crystal; space group; functional; result; expt.
Li2Ag2SeS; Pm; vdW-DF-C09; mean atomic volume 18.8 Å³ per atom; -
wurtzite cadmium(II) oxide; -; r2SCAN meta-GGA; mean atomic volume 16.2 Å³ per atom; CdO (Fm-3m): volume = 12.94 Å³/atom (diffraction)
Ga3NPSb; P3m1; r2SCAN+D3(BJ); density of electronic states g(E) within roughly 0.2 eV on either side of the Fermi level 0.145 states/eV per atom; -
PbCdSnTe3; P3m1; HSE06 hybrid DFT; mean atomic volume 31.5 Å³ per atom; -